With r2SCAN meta-GGA, we obtain for C5MoTi3V (space group R3m) a calculated energy band gap of 0.00 eV.
Experiment gives MgO (Fm-3m) a band gap of 7.8 eV (rock-salt, approximate). With GW (G₀W₀@r2SCAN), we obtain for MgO (magnesium oxide) (start: r²SCAN) a calculated energy band gap of 8.27 eV.
With DD-r2SCANH with spin-orbit coupling, we obtain for O6SiSrTe (space group P312) a calculated energy band gap of 7.32 eV.
Calculations on Cs3F6Nb2O6Ta (space group Pc) with an optimally tuned hybrid with spin-orbit coupling yield a calculated energy band gap of 4.99 eV.
Calculations on AuGdO6Ti2 (space group Pmc2_1) with HSE06 hybrid DFT yield a calculated energy band gap of 3.05 eV.
When BiNiO3 (triclinic distorted perovskite, P-1) is measured, the band gap is 1.1 eV (powder, soft X-ray emission and absorption). With r2SCAN meta-GGA, we obtain for BiNiO3 (bismuth nickelate) (space group P2_1/c) a calculated energy band gap of 0.80 eV.
Calculations on B2MgO6Zr (space group R-3) with DD-RSH-CAM with spin-orbit coupling yield a calculated energy band gap of 8.02 eV.
With HSE06 hybrid DFT, we obtain for Hf3Se5Te (space group P31m) a calculated energy band gap of 0.98 eV.
Calculations on B4CoMn3 (space group Imm2) with r2SCAN meta-GGA yield a calculated energy band gap of 0.00 eV.
With HSE06 hybrid DFT, we obtain for Ca3Lu2Ta2Mo3O20 (space group C2/c) a calculated energy band gap of 4.76 eV.
With r2SCAN+D4, we obtain for NbI4 (niobium tetraiodide) (space group Cmc2_1) a calculated energy band gap of 0.57 eV.
With HSE06 hybrid DFT, we obtain for FNO4S (space group R3m) a calculated energy band gap of 1.97 eV.